First-principles data

| Crystal | Symmetry | System | Theory | Remark | Result | experiment |
|---|---|---|---|---|---|---|
| alarsite (aluminum arsenate) | - | - | GGA-PBE | - | cell parameter a 5.137 Å; c-axis lattice parameter 11.48 Å; crystallographic density D$_{x}$ 3.150 g cm⁻³; mean nearest-neighbour (NN) spacing 1.724 Å | a = 5.028, c = 11.228 Å (low-quartz type, single crystal, 300 K, single-crystal X-ray diffraction), density = 3.32 g/cm³ (alarsite) |
| CaMgAsI | #25 | - | GGA-PBEsol | without LO-TO splitting | highest optical phonon frequency at Γ 336 cm^-1 | - |
| CaIr2As2 | I4/mmm | on the lattice of CaCo2As2 | GGA-PBEsol | - | mean density of states in a window of roughly ±0.2 eV centred on E$_{F}$ 0.391 states/eV per atom | - |
| Sr$_{2}$MgOsO$_{6}$ (strontium magnesium osmium oxide) | #225 | +2.25% shear strain between [110] and [001] | GGA-PBE | - | mean density of states in a window of roughly ±0.2 eV centred on E$_{F}$ 0.351 states/eV per atom; spin polarization near the Fermi level 76.35 %; maximum local spin moment 1.266 μ_B | - |